Calculated properties

Formula  Symmetry  System  experiment  Theory  Remark  Volume [Å³/atom]
orthorhombic Ag2Te  #63  -  Ag2Te (P21/c): volume = 22.58 Å³/atom (295 K, diffraction)  PET-OMAD-S (machine-learned potential)  -  25.0
cubic NiAuIn  #216  -  -  r2SCAN  -  18.1
MoWF10  P-1  -  -  LDA  -  12.1
rhombohedral CdHg3S3Se  #160  -  -  SevenNet-0 (machine-learned potential)  -  27.8
cubic Hf3ZnN  #221  -  -  PBEsol  -  16.4
InAl4P4Sb  R3m  -  -  PET-MAD-S 1.6+D3(BJ) (machine-learned potential)  -  22.8
monoclinic Sc2BiS  #12  -  -  HSE06  -  21.7
Pd2Cd5Cu  Cmmm  -  -  r2SCAN  -  17.5
Co2CrTe4  P-42m  -  -  r2SCAN+rVV10  not the ground state; doubtful  25.4
TaTiMoS6  P3m1  -  -  rVV10  -  19.3
Zr2AuAg  Cmmm  -  -  MS-PBEl  -  19.4
rhombohedral ordered CdS0.375Se0.625  #160  -  -  PBEsol  -  26.8
triclinic CsGeTeS2  #1  -  -  MACE-MPA-0 (machine-learned potential)  -  37.9
P2S3  R-3m  -  -  HSE06+D3  -  17.7
orthorhombic Cu2GeS2Se  #44  -  -  PBEsol  -  18.9
ZnV2O6  C2  -  volume = 11.07 Å³/atom (diffraction)  PET-OMAD-S (machine-learned potential)  -  13.6
Cu3Au-type PtNi3  -  (110) in-plane biaxial strain of +2%  -  LDA  -  11.6
monoclinic In2GaAlP3Sb  #8  (001) in-plane biaxial strain of -1%  -  PBEsol  -  24.5
trigonal BaZnOSe  #156  -  -  LDA  -  21.6
tetragonal ordered Sn0.25Si0.75  #115  at a pressure of 2 GPa  -  PBEsol+SOC  -  22.8
orthorhombic W3NbC4  #38  -  -  r2SCAN+SOC  -  10.7
tetragonal Al4SnSb2Te  #121  -  -  HSE06  -  29.8
monoclinic V2Ru  #12  -  -  r2SCAN  -  13.2
cubic Be2Zn  #227  -  -  PET-OMat-S (machine-learned potential)  -  9.9
hexagonal YZnGa  #186  -  -  HSE12  -  20.2
rhombohedral InAlPAs  #160  -  -  LC-ωPBE  -  23.3
BaSr3Cl4Br4  I4mm  -  -  SevenNet-0 (machine-learned potential)  -  33.0
Mg2NbZn3  P4/mmm  -  -  r2SCAN  -  16.5
orthorhombic W5Pt  #65  -  -  BEEF-vdW  -  16.2
PtCoCuAl2  Cm  -  -  r2SCAN  -  14.2
monoclinic La3NOSe2  #12  -  -  SevenNet-0 (machine-learned potential)  -  24.1
Al3PBi2  P3m1  -  -  LDA  -  26.9